Calculated properties

Within r2SCAN, Y4Bi3Sb (space group #221) (+1.5% shear, axes [110] and [001]) is found to have a strain energy of 0.357 meV atom⁻¹ and a shear component of the stress tensor of 0.237 GPa.

Within PBEsol, LiAgCl2 (space group #123) is found to have a lattice constant a of 3.269 Å, a lattice constant c of 6.630 Å, a mass density of 4.354 g/cc and a ⟨dNN⟩ of 2.825 Å.

HfTiV2O8 (space group Pm) was studied in PET-OMat-S (machine-learned potential), where its mean atomic volume equals 17.7 Å^3/atom.

Within PET-OMat-S (machine-learned potential), LiPdIn2 (space group Fm-3m) is found to have a VRH shear modulus G of 24.95 GPa, a modulus of elasticity (Hill average) of 66.54 GPa, a C11 of 79.21 GPa, a C12 of 60.39 GPa, a C44 of 46.76 GPa and a νH of 0.334.

In the lab, InN (F-43m) shows a highest zone-centre phonon of 457 cm⁻¹ (film, Raman scattering). Within PET-MAD-S 1.6 (machine-learned potential), indium mononitride (InN) (remark: without LO-TO splitting) is found to have a highest phonon wavenumber at q = 0 (without LO–TO splitting) of 571 cm-1.

MnFeCo2Ni4 (space group #115) was studied in PBE, where its mean atomic volume equals 11.3 Å^3/atom.

Within PBEsol, CoCu (space group #166) is found to have a lattice constant a of 2.469 Å, a lattice constant c of 12.46 Å, a mass density of 9.279 g/cc and a ⟨dNN⟩ of 2.469 Å.

LiAgIn2Te4 (space group #82) was studied in PBE+D3, where its calculated band gap equals 0.78 eV.